Calculated properties

B2 VRu in Pm-3m, #221 was studied in r²SCAN, where its volume equals 13.4 A^3/atom. In experiments on VRu (Pm-3m), the volume is 13.50 Å³/atom (diffraction). orthorhombic InGaO3 in Cmc2_1, #36 was studied in r²SCAN+D3(BJ), where its volume equals 12.3 A^3/atom. As measured, InGaO3 (P63/mmc) has a volume of 11.42 Å³/atom (diffraction).